According to DFT (PBEsol), InAlPAs (R3m, No. 160) (-1.5% biaxial strain in the (0001) plane) (remark: without LO-TO splitting) has a highest zone-center phonon of 394 cm⁻¹.

According to PET-OMat-S (machine-learned potential), CsNaCl2 (Cmcm, No. 63) (remark: without LO-TO splitting) has a highest zone-center phonon of 199 cm⁻¹.

According to PET-MAD-S 1.6+D3(BJ) (machine-learned potential), InGa3Te4 (P3m1, No. 156) (remark: without LO-TO splitting) has a highest zone-center phonon of 291 cm⁻¹.

According to rev-vdW-DF2, stannous sulfide (P4/nmm, No. 129) (remark: without LO-TO splitting) has a highest zone-center phonon of 196 cm⁻¹.

According to PET-OMAD-S (machine-learned potential), B2 WMo (Pm-3m, No. 221) (-4.5% uniaxial strain along [111], other dimensions held) (remark: without LO-TO splitting) has a highest zone-center phonon of 223 cm⁻¹.

According to PET-OMat-S (machine-learned potential), SrHfSb2Se2 (P4mm) (remark: without LO-TO splitting) has a highest zone-center phonon of 175 cm⁻¹.

At the SevenNet-0 (machine-learned potential) level, Ba3Ga3Si2VO14 (P321) (remark: without LO-TO splitting) shows a highest zone-center phonon of 948 cm⁻¹.

At the PET-OMAD-S (machine-learned potential) level, HgTi3 (Pm-3m, No. 221) (remark: without LO-TO splitting) shows a highest zone-center phonon of 245 cm⁻¹.

At the PET-OMat-S (machine-learned potential) level, Nb4MoCN4 (R3m, No. 160) (remark: without LO-TO splitting) shows a highest zone-center phonon of 656 cm⁻¹.

Experimentally, Si0.5Ge0.5 (diamond-type random alloy, Fd-3m) has a highest zone-centre phonon of 490 cm⁻¹ (film, 300 K, Raman scattering). According to PET-OMat-S (machine-learned potential), SiGe (P-3m1, No. 164) (-3% uniaxial strain along [0001]) (remark: without LO-TO splitting) has a highest zone-center phonon of 485 cm⁻¹.

At the DFT-LDA level, InAlNSb (P3m1, No. 156) (+2% uniaxial strain along [0001], other dimensions held) (remark: without LO-TO splitting) shows a highest zone-center phonon of 647 cm⁻¹.

According to DFT (PBEsol), HgZnSSe (P3m1, No. 156) (remark: without LO-TO splitting) has a highest zone-center phonon of 273 cm⁻¹.

According to PET-OMAD-S (machine-learned potential), HfTi3Si2Ge2 (Pm) (remark: without LO-TO splitting) has a highest zone-center phonon of 435 cm⁻¹.

According to PET-OMAD-S (machine-learned potential), Hf2Ti2VN5 (R-3m, No. 166) (remark: without LO-TO splitting) has a highest zone-center phonon of 606 cm⁻¹.

According to PET-OMat-S (machine-learned potential), TaCrN2 (P3m1, No. 156) (remark: without LO-TO splitting) has a highest zone-center phonon of 570 cm⁻¹.

At the SevenNet-0 (machine-learned potential) level, Pb2RuSnO6 (I4/m, No. 87) (remark: without LO-TO splitting) shows a highest zone-center phonon of 688 cm⁻¹.

According to MACE-MPA-0 (machine-learned potential), AlRuO3 (Pm-3m, No. 221) (remark: not the ground state; without LO-TO splitting) has a highest zone-center phonon of 755 cm⁻¹.

According to rev-vdW-DF2, a 2D slab of WMoS4 (remark: without LO-TO splitting) has a highest zone-center phonon of 454 cm⁻¹.

In the lab, unstrained ZnS (F-43m) shows a highest zone-centre phonon of 276.9 cm⁻¹ (inelastic neutron scattering at room temperature). At the rev-vdW-DF2 level, wurtzite ZnS (P63mc) (+2.25% uniaxial strain along [0001], other dimensions held) (remark: without LO-TO splitting) shows a highest zone-center phonon of 313 cm⁻¹.

According to r2SCAN meta-GGA, AgRu (P-6m2) (remark: without LO-TO splitting) has a highest zone-center phonon of 206 cm⁻¹.

According to r2SCAN meta-GGA, YLu3Ni4Sb4 (P-43m, No. 215) (at 9 GPa) (remark: without LO-TO splitting) has a highest zone-center phonon of 246 cm⁻¹.

At the DFT (PBE) level, Cu2ZnHfSe4 (I-42m, No. 121) (remark: without LO-TO splitting) shows a highest zone-center phonon of 228 cm⁻¹.

At the DFT (PBE) level, InSn (Cmme, No. 67) (at 1 GPa) (remark: without LO-TO splitting) shows a highest zone-center phonon of 90 cm⁻¹.

At the PW91 level, Bi5Sb3 (R3m) (remark: without LO-TO splitting) shows a highest zone-center phonon of 126 cm⁻¹.

At the PET-OMAD-S (machine-learned potential) level, Al2AsSb (P3m1, No. 156) (remark: without LO-TO splitting) shows a highest zone-center phonon of 344 cm⁻¹.

At the MACE-MPA-0 (machine-learned potential) level, Ta3Sb2 (R-3m, No. 166) (remark: without LO-TO splitting) shows a highest zone-center phonon of 168 cm⁻¹.

At the DFT (PBE) level, BeZnSeTe (P3m1) (-0.75% biaxial strain in the (0001) plane) (remark: without LO-TO splitting) shows a highest zone-center phonon of 495 cm⁻¹.

As measured, unstrained Ge3N4 (Fd-3m) has a highest zone-centre phonon of 856 cm⁻¹ (powder, Raman spectroscopy). According to DFT (PBEsol), γ-trigermanium tetranitride (Fd-3m, No. 227) (+1.5% biaxial strain in the (001) plane) (remark: without LO-TO splitting) has a highest zone-center phonon of 803 cm⁻¹.

In experiments on unstrained Si (4-layer polytype, P63/mmc), the highest zone-centre phonon is 516 cm⁻¹ (powder, Raman at room temperature). According to r2SCAN meta-GGA, hexagonal diamond elemental silicon (P63/mmc, No. 194) (+2.4% uniaxial strain along [0001]) (remark: without LO-TO splitting) has a highest zone-center phonon of 509 cm⁻¹.

At the PET-OMAD-S (machine-learned potential) level, TiNbN2 (P-6m2, No. 187) (remark: without LO-TO splitting) shows a highest zone-center phonon of 626 cm⁻¹.

At the DFT-LDA level, Cd2ZnTe3 (I-4m2, No. 119) (-3% uniaxial strain along [001]) (remark: without LO-TO splitting) shows a highest zone-center phonon of 187 cm⁻¹.

According to PET-OMAD-S (machine-learned potential), Pd3Au (Pm-3m) (on the lattice of Ag3Au) (remark: without LO-TO splitting) has a highest zone-center phonon of 164 cm⁻¹.